Calculated properties

SevenNet-0 (machine-learned potential) predicts that Ti4NbC2N3 (R3m) has a bulk modulus of 290 GPa.

DFT-PBEsol gives zirconium ruthenium tungsten silicide (Zr3Ru2WSi3) (Amm2) (remark: doubtful: it includes the strain energy of another functional's geometry) a mixing energy relative to ZrRuSi and ZrWSi in the P-62m structure of -35.88 meV per atom.

DFT (LDA) gives an ultrathin sheet of SiMoN2H4 (Amm2) (1 layer) an electron affinity (EA) of 4.77 eV.

SevenNet-l3i5 (machine-learned potential) predicts that BaSrAlNbO6 (I4/mmm) has an E_f of -2.85 eV/atom.

DFT-PBE predicts that a substitutional Co impurity at the Ti site (Co_Ti) in O3-NaTiO2 (1 in 7) has a lattice constant a of 3.021 Å, a c lattice constant of 16.47 Å, an average nearest-neighbor distance at the 6-coordinate dopant site of 2.204 Å and a relative variation of the volume per atom of 0.582 %.

PET-MAD-S 1.6 (machine-learned potential) gives scandium yttrium gallium nitride (Sc3YGaN5) (Cmcm) an E_f of -1.68 eV/atom.

Measurements on BiInS3 (Pnma) find a band gap of 1.3 eV (film, 500 nm, optical absorption). HSE06@PBE predicts that the (0 1 0) facet of bismuth indium sulfide (BiInS3) (P2_1/m) (5.8 Å film) has a calculated min. direct gap of 1.960 eV.

MACE-MPA-0 (machine-learned potential) predicts that Pb substituting for In in InSe (Pnnm) (1 in 16) (remark: doubtful: it relaxed to a cell whose proportions differ from the given one's by over 8%) has an energy of substitution of 0.49 eV.

As measured, CrAu4 (I4/m) has an ordered moment of 3.2 μB (Au4X structure, for Cr, literature magnetic measurement). RPBE gives the Cr-Au compound CrAu4 (I4/m) a density of electronic states g(E) within roughly 0.2 eV on either side of the Fermi level of 0.431 states/eV per atom, a degree of spin polarisation around E_F of 21.79 % and a largest on-site spin moment of 3.777 Bohr magnetons.

SCAN gives a sheet of B6C3SeS2 (remark: doubtful) an electron affinity (EA) of 3.31 eV.

HSE06@PBE predicts that the (1 1 1) facet of Cs2SeBr6 (Fm-3m) (6.2 Å film) has a calculated E_gap of 3.00 eV.

DFT-PBE gives a substitutional Ta impurity at the Zr site (Ta_Zr) in C15 ZrFe2 (Fd-3m) (12.5% Ta) a density of electronic states g(E) within roughly 0.4 eV on either side of the Fermi level of 0.867 states/eV per atom, a degree of spin polarisation around E_F of -13.74 %, a net spin magnetisation per cell of 24.52 Bohr magnetons and a largest on-site spin moment of 1.891 Bohr magnetons.